* Ag6AsPO8 [P23], under 12 GPa pressure: SCAN (remark: doubtful: the gap is so narrow that the bands may be crossed or inverted) computed minimum direct energy gap 0.158 eV
* Rb3BiCl6 [Fm-3m]: HSE06@PBE computed minimum direct energy gap 4.912 eV
* In2GaAlO6 [Cm], +0.8% uniaxial strain along [010]: HSE06@PBE computed minimum direct energy gap 3.245 eV
* Ge2Si5 [Cm], under 3 GPa pressure: HSE06 computed minimum direct energy gap 1.244 eV
* PbZrO3 [Amm2], -0.8% biaxial strain in the (010) plane: r²SCAN computed minimum direct energy gap 3.352 eV
* MgCdHF3 [Cmcm], at 3 GPa: PBE0@PBE computed minimum direct energy gap 7.260 eV
* SrAl6ZrO12 [C2], -1% equibiaxial strain in (100): r²SCAN computed minimum direct energy gap 3.909 eV
* hafnium oxide [P4_2/nmc], under 15 GPa pressure: LDA (VWN) computed minimum direct energy gap 4.561 eV; vs measured: HfO2 (phase not stated) at ambient pressure: smallest direct gap 5.9 eV
* MgCd3S2Se2 [Cm], -3% (001) biaxial strain, out-of-plane dimension fixed: PW91 computed minimum direct energy gap 1.170 eV
* K2BaGeO4 [I-4], under 12 GPa pressure: HSE06@PBE computed minimum direct energy gap 5.491 eV
* TaNb3N4 [C2], applied [100]–[001] shear of +2.25%: GW (G₀W₀@PBE) computed minimum direct energy gap 0.775 eV
* MgTe [P63mc], at 4.5 GPa: HSE06@PBE computed minimum direct energy gap 3.631 eV; vs measured: MgTe (zincblende, F-43m) at ambient pressure: band gap 3.4 eV (direct, low temperature)
* GeSb2Te4, sheet: LDA computed minimum direct energy gap 0.604 eV
* h-boron nitride, uniaxially strained by -3% along [1-100]: LDA computed minimum direct energy gap 3.442 eV; vs measured: BN (hexagonal (h-BN), P63/mmc): smallest direct gap 6.45 eV (film, doped, 300 K, photocurrent excitation spectroscopy)
* InGa2P3 [I-4m2]: HSE03 computed minimum direct energy gap 1.948 eV
* MgZnSi2N4 [Pc], applied [010]–[001] shear of +1.8%: HSE06@PBE computed minimum direct energy gap 5.271 eV
* ScNbO4 [P-4m2]: HSE06 computed minimum direct energy gap 3.546 eV; vs measured: ScNbO4 (monoclinic wolframite-type, P2/c): band gap 4.8 eV (powder, UV-vis diffuse reflectance)
* W4Se7Te [P3m1]: GFN1-xTB (tight binding) computed minimum direct energy gap 1.566 eV
* In3AlN4 [Pm]: revPBE computed minimum direct energy gap 0.436 eV
* KTaO2S [P4/mmm], under 10 GPa pressure: GW (G₀W₀@PBE) computed minimum direct energy gap 2.010 eV
* GeSiO4 [Cm]: PBE computed minimum direct energy gap 4.351 eV
* YInAlN3 [P3m1], -3% (0001) biaxial strain, out-of-plane dimension fixed: GW (G₀W₀@PBE) computed minimum direct energy gap 2.459 eV
* Li7SbO6 [R3]: HSEsol computed minimum direct energy gap 5.224 eV
* Sr4SSe3 [R-3m], uniaxially strained by +1% along [11-20]: mBJ computed minimum direct energy gap 3.698 eV
* In4P3As [Cm], +0.5% equibiaxial strain in (010): AM05 computed minimum direct energy gap 0.236 eV
* Zn4S3O [P3m1]: PBE computed minimum direct energy gap 0.841 eV
* iron trigallide [P4_2/mnm], +1% equibiaxial strain in (001): PBE computed minimum direct energy gap 0.706 eV
* HfZr2TiO8 [C222], -1.6% uniaxial strain along [001]: PBEsol0 computed minimum direct energy gap 5.362 eV
* alpha-quartz silica, uniaxially strained by +3% along [0001]: GW (G₀W₀@PBEsol) computed minimum direct energy gap 8.911 eV; vs measured: unstrained SiO2 (P42/mnm): optical gap 8.75 eV (single crystal, 290 K, optical absorption threshold)
* LuInN2 [P3m1]: PBEsol computed minimum direct energy gap 1.025 eV
* W3MoTe8 [Pmm2]: PBE computed minimum direct energy gap 0.798 eV
* tantalum pentoxide [Cmmm], uniaxially strained by +1.5% along [100]: PW91 computed minimum direct energy gap 2.677 eV; vs measured: unstrained Ta2O5 (Amm2): band gap 4.0 eV (powder, diffuse reflectance)